Benchmark for C4H8N2O (P21/c)

### Volume
| source | value | notes |
|---|---|---|
| r2SCAN+rVV10 | 7.32 Å³/atom | calculated |
| measured | 8.39 Å³/atom | 298 K, diffraction |